First-principles data

| crystal | symmetry | system | functional | remark | highest zone-center phonon frequency [cm-1] | measured |
|---|---|---|---|---|---|---|
| Na2PdC2 | #164 | - | GGA-PBEsol | without LO-TO splitting | 1845 | highest zone-centre phonon 1862 cm⁻¹ (powder, Raman) |
| Sn5SSe2Te2 | #44 | - | PET-MAD-S 1.6 (machine-learned potential) | without LO-TO splitting | 184 | - |
| SnSi2Ge3 | #156 | uniaxial [0001] strain of +1% | SevenNet-l3i5 (machine-learned potential) | without LO-TO splitting | 331 | - |
| SnSi3C4 | #38 | uniaxial [100] strain of +1.6% | SevenNet-l3i5 (machine-learned potential) | without LO-TO splitting | 802 | - |
| Pb2SbBr | P3m1 | on the lattice of Pb2SbI | PET-MAD-S 1.6 (machine-learned potential) | without LO-TO splitting | 125 | - |
| KInHf2Se6 | #38 | - | PET-OMat-S (machine-learned potential) | without LO-TO splitting | 251 | - |
| SnSiGe2 | #156 | biaxial ε∥ = +3%, (0001) plane | GFN1-xTB (tight binding) | without LO-TO splitting | 291 | - |
| zinc blende gallium nitride | - | at a pressure of 4.5 GPa | GGA-PBE | without LO-TO splitting | 537 | GaN (F-43m) at ambient pressure: highest zone-centre phonon 552 cm⁻¹ |
| TeMoO6 | #99 | - | GGA-PBE | without LO-TO splitting | 915 | - |
| KYO2 | R-3m | - | r²SCAN | without LO-TO splitting | 480 | - |
| HfZrSn2O8 | #89 | - | PET-OMat-S (machine-learned potential) | without LO-TO splitting | 704 | - |
| ScAlN2 | #123 | ε = +2% along [100], all other strain components zero | PET-OMat-S (machine-learned potential) | without LO-TO splitting | 621 | - |
| ZnSnO2 | #99 | - | PBE+D3(BJ) | without LO-TO splitting | 518 | - |
| barium iron tantalate (Ba2FeTaO6) | #123 | - | PET-OMat-S (machine-learned potential) | without LO-TO splitting | 689 | - |
| molybdenum diselenide (MoSe2) | - | sheet, in-plane uniaxial ε = -1.2%, ⊥ shortest lattice translation | GFN1-xTB (tight binding) | without LO-TO splitting | 304 | - |
| wurtzite magnesium oxide | - | uniaxial [1-100] strain of -1.6% | MACE-MPA-0+D3(BJ) (machine-learned potential) | without LO-TO splitting | 534 | unstrained MgO (rocksalt, Fm-3m): highest zone-centre phonon 396.5 cm⁻¹ (single crystal, 295 K, infrared reflectance) |
| AlBNSb | #187 | - | vdW-DF-cx | without LO-TO splitting | 914 | - |
| Pb2HfZrO6 | #123 | - | MACE-MPA-0 (machine-learned potential) | without LO-TO splitting | 740 | - |
| rock salt lithium chloride | - | biaxial ε∥ = -2%, (001) plane | r²SCAN | doubtful; without LO-TO splitting | 285 | LiCl (Fm-3m): highest zone-centre phonon 201 cm⁻¹ (film, far-infrared transmission) |
| NiW2 | #225 | - | SevenNet-l3i5 (machine-learned potential) | without LO-TO splitting | 228 | - |
| MgGeSi2As4 | #82 | - | PET-OMat-S (machine-learned potential) | without LO-TO splitting | 367 | - |
| Rb5Cl4I | #123 | at a pressure of 0.5 GPa | GGA-PBE | without LO-TO splitting | 162 | - |
| PtSe2 | - | sheet, on the lattice of PtS2 | GGA-PBE | without LO-TO splitting | 233 | - |
| hcp ruthenium | - | biaxial ε∥ = +1.5%, (0001) plane | rev-vdW-DF2 | without LO-TO splitting | 264 | - |